DFT results

Within r2SCAN+rVV10, 3R-niobium diselenide in R3m (remark: without LO-TO splitting) is found to have a highest-frequency Γ mode without LO–TO splitting of 295 cm^-1.

Within r2SCAN+U, Ca2NiRuO6 in C2/m (remark: has imaginary modes; without LO-TO splitting) is found to have a highest-frequency Γ mode without LO–TO splitting of 707 cm^-1.

Within r2SCAN+rVV10, β-copper(I) iodide in P63mc (remark: without LO-TO splitting) is found to have a highest-frequency Γ mode without LO–TO splitting of 153 cm^-1. In the lab, CuI (zinc blende (gamma), F-43m) shows a highest zone-centre phonon of 133.3 cm⁻¹ (single crystal, 10 K, first-order Raman scattering).

SrCaTe4 (strontium calcium telluride) in P4/nbm was studied in r2SCAN+rVV10 (remark: without LO-TO splitting), where its highest-frequency Γ mode without LO–TO splitting equals 204 cm^-1.

lead fluoroberyllate in Pnma was studied in r2SCAN+rVV10 (remark: has imaginary modes; without LO-TO splitting), where its highest-frequency Γ mode without LO–TO splitting equals 888 cm^-1.

As1 N1 Sr2 Zn1 in P21/m was studied in r2SCAN (remark: without LO-TO splitting), where its highest-frequency Γ mode without LO–TO splitting equals 600 cm^-1.

Within r2SCAN+rVV10, Ge1 Te4 Y2 in C2/m (remark: without LO-TO splitting) is found to have a highest-frequency Γ mode without LO–TO splitting of 186 cm^-1.

Within r2SCAN, Ti2Si (titanium silicide) in I4/mcm (remark: without LO-TO splitting) is found to have a highest-frequency Γ mode without LO–TO splitting of 453 cm^-1.

O9 P2 Sn4 in P21/c was studied in r2SCAN (remark: without LO-TO splitting), where its highest-frequency Γ mode without LO–TO splitting equals 1128 cm^-1.

Within r2SCAN+U, CoIrF6 (cobalt iridium fluoride) in R-3 (remark: without LO-TO splitting) is found to have a highest-frequency Γ mode without LO–TO splitting of 619 cm^-1.

Within r2SCAN+rVV10, Ba3AlAs3 in Cmce (remark: without LO-TO splitting) is found to have a highest-frequency Γ mode without LO–TO splitting of 341 cm^-1.

La2ZnZrO6 (lanthanum zinc zirconium oxide) in R-3 was studied in r2SCAN (remark: has imaginary modes; without LO-TO splitting), where its highest-frequency Γ mode without LO–TO splitting equals 700 cm^-1.